DFT results

- tetragonal ordered Na<sub>0.5</sub>Li<sub>0.5</sub>ScTe<sub>2</sub> (I-4), same cell size and shape as NaLiGa<sub>2</sub>Te<sub>4</sub>: M06-HF calculated band gap E<sub>g</sub> 7.36 eV
- rhombohedral Sc<sub>2</sub>CF<sub>2</sub> (R-3m), +2.25% biaxial strain parallel to (0001), zero out-of-plane strain: mTASK calculated band gap E<sub>g</sub> 2.06 eV
- tetragonal TaVSn<sub>2</sub> (I4mm): PET-OMAD-S (machine-learned potential) (remark: without LO-TO splitting) highest optical phonon frequency at Γ 235 cm^-1
- tetragonal MnCd<sub>3</sub>Se<sub>4</sub> (P-42m): DFT-HSE06 maximum spin magnetic moment on a single atom 4.484 Bohr magnetons
- tetragonal TaP (I4<sub>1</sub>md), +1.6% equibiaxial strain in (001): DFT (LDA) (remark: without LO-TO splitting) highest optical phonon frequency at Γ 408 cm^-1 [experimental value: unstrained TaP (I41md): highest zone-centre phonon = 411 cm⁻¹ (single crystal, Raman at room temperature)]
- orthorhombic Pb<sub>2</sub>Sb<sub>2</sub>O<sub>7</sub> (Imma): DFT-PBEsol bulk modulus K 146 GPa
- trigonal VBr<sub>2</sub> (P-3m1): r2SCAN+D3(BJ) calculated band gap E<sub>g</sub> 2.12 eV
- tetragonal ordered Sr<sub>0.5</sub>Ca<sub>0.5</sub>Cl<sub>2</sub> (P4/mmm), SL with (m, n) = (1, 1): PET-MAD-S 1.6 (machine-learned potential) V/N 26.7 Å³ per atom
- trigonal Se (P3<sub>1</sub>21), -0.8% equibiaxial strain in (11-20): HSE06+D3(BJ) calculated band gap E<sub>g</sub> 1.68 eV [experimental value: unstrained Se (gray, helical chains, P3121): band gap = 1.84 eV]
- orthorhombic LuInOS (Cmme): SevenNet-0 (machine-learned potential) V/N 18.4 Å³ per atom
- cubic NaAg<sub>3</sub>SiSe<sub>4</sub> (P-43m), same cell size and shape as NaAg<sub>3</sub>TiSe<sub>4</sub>: SCAN calculated smallest direct gap 0.686 eV
- MnP-type NiSi (Pnma), +1.5% uniaxial strain along [010]: DFT-r2SCAN V/N 11.9 Å³ per atom [experimental value: unstrained NiSi (Pnma): volume = 12.15 Å³/atom (diffraction)]